| Crystal | Symmetry | Theory | Volume [Å³/atom] | observed |
|---|---|---|---|---|
| SrTeS2 | P-421m | r2SCAN+rVV10 | 24.5 | - |
| ThC4 | C2/m, no. 12 | r2SCAN | 12.1 | - |
| CsK2 | P6/mmm, no. 191 | r2SCAN | 91.2 | CsK2 (P63/mmc): volume = 87.50 Å³/atom (diffraction) |
| PbLaO2Cl | I4mm, no. 107 | r2SCAN | 21.1 | - |